Calculated properties

Task: estimate the r²SCAN+rVV10 result for BiCu4O3 in P-1 (remark: the magnetic order is undecided).
Answer: largest local moment 0.34 Bohr magnetons, saturation magnetization 0.09 T, unsigned degree of spin polarisation at EF 61 % and energetic preference for ferromagnetism over the lowest-lying alternative ordering 0.0 meV per magnetic atom

Q: What does r2SCAN give for Ba3MgMn6Cu2As6Te2 in #44?
A: The largest local moment is 3.96 Bohr magnetons, the saturation magnetization is 0.00 T and the energetic preference for ferromagnetism over the lowest-lying alternative ordering is -421 meV per magnetic atom.

Q: What does r2SCAN give for Y4MnN5 in #12?
A: The largest local moment is 2.86 Bohr magnetons, the saturation magnetization is 0.00 T and the energetic preference for ferromagnetism over the lowest-lying alternative ordering is -122 meV per magnetic atom.

Task: estimate the r2SCAN result for NdMn2Ge2 in #139 (remark: 4f moments left out).
Answer: largest local moment 3.64 Bohr magnetons, saturation magnetization 0.00 T, unsigned degree of spin polarisation at EF 0.00 % and energetic preference for ferromagnetism over the lowest-lying alternative ordering -76 meV per magnetic atom
In the lab, it shows an ordered moment of 2.7 μB (for Mn, 2 K, neutron diffraction) and a saturation moment per atom of 1.2 μB (ThCr2Si2 type, powder, 4.2 K, at 20 kOe, Faraday method).

Q: What does r2SCAN give for D019 Mn3Ga in #194?
A: The largest local moment is 3.76 Bohr magnetons, the saturation magnetization is 0.77 T, the unsigned degree of spin polarisation at EF is 5 % and the energetic preference for ferromagnetism over the lowest-lying alternative ordering is -93.9 meV per magnetic atom.
Experimentally, Mn3Ga (P63/mmc) has an ordered moment of 2.4 μB (D0_19, for Mn). Experimentally, Mn3Ga (D0_19, P63/mmc) has a saturation magnetisation of 0.0591 T (300 K, sputtered film on Ru (0001)).

Q: What does r2SCAN give for Ba2Sr2MnFeTa2O12 in #12?
A: The largest local moment is 4.10 Bohr magnetons, the saturation magnetization is 0.00 T and the energetic preference for ferromagnetism over the lowest-lying alternative ordering is -43 meV per magnetic atom.

Task: estimate the r2SCAN result for VCrGe2 in P21/m.
Answer: largest local moment 2.62 Bohr magnetons, saturation magnetization 0.00 T and unsigned degree of spin polarisation at EF 0.00 %

Q: What does r²SCANh give for NaCa6Ni3O12 in #5 (remark: the magnetic order is undecided)?
A: The largest local moment is 0.93 Bohr magnetons, the saturation magnetization is 0.05 T and the energetic preference for ferromagnetism over the lowest-lying alternative ordering is 0.0 meV per magnetic atom.